First-principles data

We ran MS2 on orthorhombic osmium diboride(100) surface (Pmmn, orthorhombic) (film thickness 4.3 Å) and found that its mean density of states in a window of roughly ±0.2 eV centred on EF is 0.358 states/eV per atom.

We ran BLYP+D3 on rhombohedral Zn2PBr (R3m, rhombohedral) and found that its atomic volume is 24 A^3/atom.

We ran PBEsol on orthorhombic RuC2(100) surface (Pmmn, orthorhombic) (film thickness 6.4 Å) and found that its surface energy is 3.3 J/m^2.

When the (001) surface of W3GeSi5 (C2) (19.9 Å film) is calculated with LAK, the work function is 4.2 eV.

When a freestanding sheet of monoclinic Bi4SeTe5 (P2/m, monoclinic) (1 layer thick) is calculated with LDA, the ionization energy is 5.6 eV.

We ran LDA on CuPt-type InGaAs2(11-20) surface (film thickness 10.6 Å) and found that its ionization energy is 5.0 eV.

When the (010) surface of CdZnTe2 (Cm) (6.6 Å film) is calculated with MACE-MPA-0+D3(BJ) (machine-learned potential), the surface energy is 0.4 J/m^2.

When monoclinic InGaAlBN4 (Pm, monoclinic) is calculated with SevenNet-l3i5 (machine-learned potential), the atomic volume is 11 A^3/atom.

We ran PBE+D3(BJ) on a neutral vanadium-on-W antisite (site 1 of 2) in orthorhombic W2MoVS8 (Pmm2, orthorhombic) (24-atom supercell, referenced to the pure elements) and found that its E_f is 0.0 eV.

We ran SCAN on a (0001) film of Cu (about 13 Å thick) and found that its work function is 4.8 eV.

When trigonal AlIn5N6(10-10) surface (P31m, trigonal) (film thickness 10.5 Å) is calculated with PBE, the electron affinity is 4.7 eV.

We ran PBE on Br substituting for S (next to 4 Hf and 1 Zr) in HfZrGe2S2 (P4mm) (1 in 8) and found that its ΔE_sub is 1.8 eV.

We ran r2SCAN on orthorhombic BaAg2SnS4(010) surface (I222, orthorhombic) (film thickness 3.6 Å) and found that its electron affinity is 3.6 eV.

We ran r²SCAN+rVV10 on a Si-for-Ge substitution in tetragonal ThRu2Ge2 (I4/mmm, tetragonal) (sublattice concentration 1/10) and found that its mean density of states in a window of roughly ±0.4 eV centred on EF is 0.433 states/eV per atom.

When a freestanding sheet of indium(II) sulfide (InS) is calculated with PBE+D3(BJ), the electron affinity is 4.5 eV.

When tetragonal BaMoS4(001) surface (I41/a, tetragonal) (film thickness 12.2 Å) is calculated with r2SCAN, the surface energy is 0.2 J/m^2.

We ran SCAN on Cu3BiSe2O8Cl francisite and found that its largest single-site spin moment (m_max) is 0.685 μB.

When a (101) film of CuO (about 8 Å thick) is calculated with r2SCAN, the mean density of states in a window of roughly ±0.2 eV centred on EF is 0.678 states/eV per atom.

We ran PBE on tetragonal SrCdSi3(100) surface (I4mm, tetragonal) (film thickness 7.0 Å) and found that its mean nearest-neighbour (NN) spacing is 2.670 angstrom, its slab thickness between the outermost nuclei is 4.765 angstrom and its minimum atomic pair distance r_min is 2.427 angstrom.

When a neutral Ge vacancy defect (site 7 of 8) in trigonal Ge2Si (P3m1, trigonal) (supercell of 36 atoms, under silicon-rich conditions) is calculated with PBE, the E_f is 3.1 eV.

When orthorhombic Ge2N2O(010) surface (Cmc21, orthorhombic) (film thickness 11.7 Å) is calculated with HSE06@PBE, the electron affinity is 4.6 eV.

We ran PBEsol on orthorhombic YTaSi2(010) surface (Pmc21, orthorhombic) (film thickness 5.3 Å) and found that its mean nearest-neighbour (NN) spacing is 2.573 angstrom, its slab thickness between the outermost nuclei is 4.164 angstrom and its minimum atomic pair distance r_min is 2.420 angstrom.

We ran rev-vdW-DF2 on the (11-20) surface of PdNiSi4 (R-3m) (3.9 Å film) and found that its mean density of states in a window of roughly ±0.2 eV centred on EF is 0.376 states/eV per atom.

When hexagonal trilithium phosphide(10-10) surface (film thickness 14.6 Å) is calculated with PBE, the ionization energy is 3.8 eV.

We ran HSE06 on a neutral Ga vacancy defect in a sheet of InGaS2 (36-atom host supercell) (remark: doubtful) and found that its ionization energy is 6.5 eV.

When a neutral Mg-on-I antisite in a sheet of magnesium diiodide (MgI2) (36-atom host supercell) is calculated with LDA, the net spin magnetic moment per cell is 1 μB and the largest single-site spin moment (m_max) is 0.248 μB.

We ran PBE on rhombohedral In2PSb (R3m, rhombohedral) and found that its lowest q = 0 optical phonon frequency ν_opt (minus sign if imaginary) is 41.22 1/cm.

We ran r2SCAN on the (100) surface of IrAgSi2 (Pmn21) (7.1 Å film) (remark: doubtful) and found that its work function is 4.7 eV.

When a neutral S vacancy defect (site 7 of 8) in trigonal NbW2MoS8 (P3m1, trigonal) (36-atom host supercell) is calculated with GFN1-xTB (tight binding), the mean density of states in a window of roughly ±0.4 eV centred on EF is 0.276 states/eV per atom.

We ran HSE06@PBE on monoclinic zinc tin trioxide (ZnSnO3) (C2/m, monoclinic) and found that its computed minimum direct energy gap is 2.395 eV. In the lab, ZnSnO3 (R-3) shows an optical gap of 3.7 eV (at an unstated temperature, by optical absorption).

When antifluorite diiridium phosphide is calculated with r²SCAN+rVV10, the mean density of states in a window of roughly ±0.2 eV centred on EF is 0.273 states/eV per atom and the Fermi velocity averaged over the Fermi surface is 10.83 10⁵ m/s.

We ran PBE on the (010) surface of CaF2 (Pnma) (3.6 Å film) and found that its computed minimum direct energy gap is 7.691 eV. As measured, bulk CaF2 (Fm-3m) has a smallest direct gap of 12.1 eV (far-UV reflectance).